Calculations on Ga7P6As (space group Imm2, orthorhombic) with MACE-MPA-0 (machine-learned potential) yield a lowest ω_opt(Γ) (< 0 if imaginary) of 58.64 cm^-1.

With DFT (PBEsol), we obtain for SnSb2O6 (space group R3, rhombohedral) (R3 order with 50% unlike pairs) a mean atomic volume of 15.0 Å3/atom.

Calculations on Sn3TiO8 (space group Immm, orthorhombic) with PET-MAD-S 1.6 (machine-learned potential) (remark: without LO-TO splitting) yield a highest phonon wavenumber at q = 0 (without LO–TO splitting) of 769 cm^-1.

Calculations on NaCl-type TlI (-0.5% biaxial strain in the (001) plane) with r2SCAN meta-GGA yield an average electronic part of the relative permittivity of 5.148. In the lab, unstrained TlI (Cmcm) shows an electronic permittivity of 7.7 (square of refractive index, labelled sodium D line).

Calculations on MoWTi2Si4 (space group Pmm2, orthorhombic) with DFT (PBEsol) yield a lattice constant a of 3.050 Å, a b of 8.006 Å, a c of 4.691 Å, a ρ of 7.073 g/cm^3, an average nearest-neighbour interatomic distance of 2.598 Å and a shortest bond length from W to its first coordination sphere of 2.595 Å.

Calculations on a 2D sheet of MoWO6 with revTPSS (remark: doubtful) yield a valence band maximum below the vacuum level of 8.20 eV.

Calculations on alpha-Si3N4 (-0.5% biaxial strain in the (0001) plane) with DFT (PBE) yield a total energy per atom referenced to zero strain of 0.804 meV atom⁻¹ and a mean biaxial stress (tension positive) of -2.337 GPa.

With PBE+rVV10L, we obtain for Zr2S3Te (space group P3m1, trigonal) (-3% biaxial strain in the (0001) plane) a density of states within about 0.2 eV of the Fermi energy of 0.565 states/eV per atom.

Calculations on NiPtCoFe (space group Pm, monoclinic) (-2.25% uniaxial strain along [100]) with EAM (force field) yield a mean atomic volume of 11.7 Å3/atom.

With PW91, we obtain for In3GaPAs3 (space group R3m) (-1.5% uniaxial strain along [11-20]) a mean atomic volume of 27.6 Å3/atom.

Calculations on cubic perovskite AlLaO3 (+3% uniaxial strain along [110]) with GW (G0W0 from PBE) yield a computed minimum direct band gap of 4.562 eV. In the lab, unstrained AlLaO3 (R-3c) shows a band gap of 5.6 eV (single crystal, optical measurement).

With rigid-ion Morse (force field), we obtain for ZnMg4O5 (space group I4/m, tetragonal) an elastic stiffness constant C44 of 108.5 GPa, a Hill-averaged Poisson ratio of 0.251, a longitudinal sound speed in the polycrystalline material of 8.519 km s⁻¹, an isotropic aggregate VS of 4.915 km s⁻¹ and a Debye temperature from elastic wave velocities of 769.0 K.

With r2SCAN meta-GGA, we obtain for ZnMgO2 (space group P3m1, trigonal) a computed bandgap energy of 2.31 eV. Measurements on Mg0.5Zn0.5O (alloy) find a band gap of 4.5 eV (film, metastable solid solution).

Calculations on SiGe (space group Pm, monoclinic) (-3% uniaxial strain along [001]) with GFN1-xTB (tight binding) yield a lowest ω_opt(Γ) (< 0 if imaginary) of 52.89 cm^-1.

Calculations on Au4Co2Fe (space group R-3m, rhombohedral) with DFT (PBE) yield a mean atomic volume of 15.5 Å3/atom.

Calculations on SnHfS2Se2 (space group P2/m, monoclinic) (-0.5% biaxial strain in the (100) plane) with PBE+D3(BJ) yield a mean atomic volume of 23.8 Å3/atom.

Calculations on LuCsC2O6 (space group C2/c, monoclinic) (+2% uniaxial strain along [100]) with r2SCAN+D4 yield an average electron effective mass of 1.05 m_e.

Calculations on GaAl2P2As (space group P3m1, trigonal) (-1% uniaxial strain along [11-20]) with MACE-MPA-0+D3(BJ) (machine-learned potential) yield a total energy per atom referenced to zero strain of 0.755 meV atom⁻¹ and a tension-positive uniaxial stress of -1.161 GPa.

With Vashishta (force field), we obtain for InP (-1% uniaxial strain along [110]) a total energy per atom referenced to zero strain of 0.666 meV atom⁻¹ and a tension-positive uniaxial stress of -0.845 GPa.

With DFT-LDA, we obtain for a sheet of TiS2 (remark: without LO-TO splitting) a highest phonon wavenumber at q = 0 (without LO–TO splitting) of 390 cm^-1.

Calculations on NiMnCuF6 (space group P4_2nm, tetragonal) with PBE+U yield a mean atomic volume of 12.2 Å3/atom.

With DFT (PBEsol), we obtain for Fe2MnPtB4 (space group Pm) a mean Mn-site bond distance (CN = 7) of 2.155 Å.

Calculations on WTaSe4 (space group P-3m1, trigonal) with rSCAN (remark: doubtful: it includes the strain energy of another functional's geometry) yield an E_f of -0.76 eV per atom.

Calculations on Cu4Li4PAs3 (space group Amm2, orthorhombic) with MACE-MPA-0 (machine-learned potential) yield an E_f of -0.38 eV per atom.

Calculations on Zn4MgO5 (space group R3m, rhombohedral) with MACE-MPA-0+D3(BJ) (machine-learned potential) yield an E_f of -1.82 eV per atom.

Calculations on Ir2Ag3LiO6 (space group C2/m, monoclinic) (-2% uniaxial strain along [010]) with r2SCAN meta-GGA yield a magnetization M of 0.17 Bohr magnetons per atom.

Calculations on WHfEuKO6 (space group F-43m, cubic) with MACE-MPA-0 (machine-learned potential) yield a mean atomic volume of 13.7 Å3/atom.

With r2SCAN meta-GGA, we obtain for RbGeI3 (space group Pm-3m, cubic) a ρ of 4.294 g/cm^3, an average nearest-neighbour interatomic distance of 3.210 Å, a lattice constant a of 5.928 Å and a mean Rb-site bond distance (CN = 12) of 4.192 Å. Measurements on it find a = 5.994 Å (diffraction).

Calculations on insizwaite (Bi2Pt) with PET-MAD-S 1.6 (machine-learned potential) yield a lowest ω_opt(Γ) (< 0 if imaginary) of 41.54 cm^-1.

Calculations on a 2D sheet of SnVSe4 with r2SCAN meta-GGA yield a computed bandgap energy of 0.00 eV.

Calculations on Mo2WTaN4 (space group P3m1, trigonal) (-1.5% uniaxial strain along [0001], other dimensions held) with DFT (PBE) yield a computed bandgap energy of 0.00 eV.

With HSE06@PBE, we obtain for Si5GeN8 (space group Pm, monoclinic) (+2.4% uniaxial strain along [010], other dimensions held) a computed minimum direct band gap of 5.477 eV.